First-principles data

KFeTe2O6 (space group P63mc)
functional: PBE+U
lattice constant a: 5.759 Å
lattice constant c: 11.60 Å

K3Bi (space group Fm-3m), at 2 GPa
functional: DFT-PBEsol
volume: 34.6 Å³/atom
measured: K3Bi (P63/mmc) at ambient pressure: volume 45.17 Å³/atom (diffraction)